r2SCAN+D3(BJ) run on CdZn₃S₃Se (#156), neutral Zn vacancy (V_{Zn}) (site 5 of 6), 48-atom cell, from the pure elements (remark: doubtful: it includes the strain energy of another functional's geometry) finished: defect formation enthalpy ΔH_f = 4.29 eV
DFT-LDA run on Mn3Si (Fm-3m), (110) surface, 7.9 Å film finished: magnetic moment per atom = 0.65 μ_B/atom
r²SCAN run on Bi₂Sb₂Se₃Te₃, neutral Sb-on-Te antisite defect (Sb_{Te}) (6-fold site) in a sheet, 20-atom cell finished: ionisation energy = 5.35 eV
TM run on Ba2FeWO6 (Fm-3m) finished: electronic DOS in a window of about ±0.4 eV centered on the Fermi energy = 0.274 states/eV per atom, spin polarization ratio near the Fermi energy = -99.86 %, largest local spin magnetic moment μ_spin = 3.695 Bohr magnetons [expt.: Ba2FeWO6 (I4/m): ordered moment = 3.49 μB (for Fe, 10 K, neutron powder diffraction)]
PET-MAD-S 1.6 (machine-learned potential) run on ZrIrP (101̄0) surface (#189), 16.6 Å film finished: specific surface energy = 2.30 J m⁻²
GGA-PBEsol run on ZrMo2N3 (P63/mcm), W substituting for Mo, 1 in 12 finished: electronic DOS in a window of about ±0.4 eV centered on the Fermi energy = 0.439 states/eV per atom
optB86b-vdW run on WSeTe (#59), two-dimensional structure, 1 layer (remark: doubtful: it includes the strain energy of another functional's geometry) finished: E_form = -0.20 eV/atom
GGA-PBEsol run on Ti2NbRu6Al3 (P-3m1), Mn substituting for Nb, 1 in 4 (remark: doubtful) finished: net μ_spin per cell = 2.28 Bohr magnetons
HSE run on Ba8Zn3HgO12 (P1) finished: volumetric mass density = 6.497 g/cm³, nearest-neighbor distance averaged over all atoms = 2.229 Å, cell parameter a = 5.947 Å, b-axis length = 6.433 Å, c-axis lattice parameter = 12.63 Å, mean interatomic distance between zinc and its 4 nearest neighbouring atoms = 1.999 Å
r²SCAN run on chalcopyrite CuInTe₂, Ni atom occupying a Cu lattice site (Ni_{Cu}), 1 in 10 finished: net μ_spin per cell = 1 Bohr magnetons, largest local spin magnetic moment μ_spin = 0.811 Bohr magnetons
HSE run on AlB2N3 (Pm), neutral Al vacancy (site 2 of 2), 48-atom cell (remark: doubtful) finished: calculated maximum gap around the Fermi energy = 2.018 eV
r2SCAN+D3(BJ)-ATM run on PdCuGaO₄ (#74), neutral Pd vacancy (V_{Pd}), 28-atom cell, from the pure elements (remark: doubtful: it includes the strain energy of another functional's geometry) finished: defect formation enthalpy ΔH_f = 1.97 eV